{"compound": "tetragonal VGa3 (100)", "space_group": "I4/mmm", "system": "9.2 Å film", "method": "HSE06", "calculated band-gap energy [eV]": 0.0}
{"compound": "monoclinic Ag2In3Sn2 (110)", "space_group": "C2/m", "system": "8.4 Å film", "method": "HSEsol+SOC", "calculated band-gap energy [eV]": 0.0}
{"compound": "tetragonal Mg5SeTe4", "space_group": "I-4m2", "method": "r2SCAN", "calculated band-gap energy [eV]": 2.8}
{"compound": "tetragonal AgAlSe2", "space_group": "P-4m2", "method": "optPBE-vdW", "calculated band-gap energy [eV]": 0.7, "experimental value": "AgAlSe2 (I-42d): band gap 2.55 eV"}
{"compound": "trigonal Rb4AlIn3Bi4H4", "space_group": "P3m1", "method": "HSE06", "calculated band-gap energy [eV]": 0.6}
{"compound": "Mg2CdAg3Cu2", "space_group": "C222", "method": "HSE06", "calculated band-gap energy [eV]": 0.0}
{"compound": "Sr3CaPd4Cu2Ge6", "space_group": "Cm", "method": "r2SCAN", "calculated band-gap energy [eV]": 0.0}
{"compound": "MgHf4N5", "space_group": "I4/m", "system": "(100) surface, 10.6 Å film", "method": "HSE12s", "calculated band-gap energy [eV]": 0.0}
{"compound": "monoclinic GeSb2Se4", "space_group": "Cm", "method": "HSE06", "calculated band-gap energy [eV]": 0.3}
{"compound": "orthorhombic TaNi2", "space_group": "Fmmm", "method": "PBEsol", "calculated band-gap energy [eV]": 0.0}
{"compound": "tetragonal MgSc5Pt4 (110)", "space_group": "P4/mmm", "system": "9.4 Å film", "method": "HSE12s", "calculated band-gap energy [eV]": 0.0}
{"compound": "orthorhombic Tl4InI5 (010)", "space_group": "Immm", "system": "13.7 Å film", "method": "HSE06", "calculated band-gap energy [eV]": 2.9}
{"compound": "rhombohedral Ti2NbMoC4 (11-20)", "space_group": "R-3m", "system": "4.6 Å film", "method": "HISS", "calculated band-gap energy [eV]": 0.0}
{"compound": "GaAlAs2", "space_group": "Imm2", "method": "HSE06", "calculated band-gap energy [eV]": 0.0}
{"compound": "L21 TiFe2Al (110)", "system": "8.1 Å film", "method": "TM", "remark": "doubtful", "calculated band-gap energy [eV]": 0.0}
{"compound": "VMo4", "space_group": "C2/m", "system": "(010) surface, 6.6 Å film", "method": "HSE06", "calculated band-gap energy [eV]": 0.0}